DFT results

[GW (G₀W₀@PBE)] Na2CO3 in P63/mmc: theoretical lowest direct bandgap = 5.972 eV
[PBEsol] orthorhombic Zn2OS in No. 59: theoretical lowest direct bandgap = 1.422 eV
[DD-r2SCANH] C14H10N4O4 in P-1, at 1 GPa: theoretical lowest direct bandgap = 6.288 eV
[HSE06] rhombohedral Si7Ge2Sn5 in No. 160, at p = 1 GPa: theoretical lowest direct bandgap = 0.445 eV
[PBEsol] hexagonal ZnS in No. 186, at p = 10 GPa: theoretical lowest direct bandgap = 2.553 eV; vs experiment: ZnS (sphalerite, F-43m) at ambient pressure: band gap 3.6 eV
[HSE06+D3] hexagonal MoS2 in No. 187, biaxially strained by -1.5% in the (0001) plane: theoretical lowest direct bandgap = 2.467 eV, E_strain = 7.991 meV/atom, average in-plane stress (tensile positive) = -4.707 GPa
[HSE06] cubic KTaO3 in No. 221, biaxially strained by +1% in the (110) plane: theoretical lowest direct bandgap = 4.061 eV, E_strain = 3.117 meV/atom, average in-plane stress (tensile positive) = 4.145 GPa; vs experiment: unstrained KTaO3 (Pm-3m): smallest direct gap 4.15 eV (295 K, spectroscopic ellipsometry)
[PBE0] rhombohedral RbK2Cu3P2 in No. 166, +2.25% uniaxial deformation along [11-20]: theoretical lowest direct bandgap = 2.820 eV, E_strain = 0.966 meV/atom, uniaxial stress (tension positive) = 0.554 GPa